{"compound": "Al2Y2ScN5", "space_group": "R3m", "method": "SevenNet-l3i5 (machine-learned potential)", "remark": "without LO-TO splitting", "highest phonon wavenumber at q = 0 (without LO–TO splitting) [cm^-1]": 743}
{"compound": "LiCaIn2", "space_group": "F-43m", "method": "RPBE", "formation energy [eV/atom]": -0.28}
{"compound": "W", "space_group": "Fm-3m", "method": "DFT (PBEsol)", "volume per atom [Å³ per atom]": 16.0, "measured": "W (Im-3m): volume 15.85 Å³/atom (diffraction)"}
{"compound": "BiSbSe2", "space_group": "P3m1", "method": "PBE+D3(BJ)", "volume per atom [Å³ per atom]": 28.1}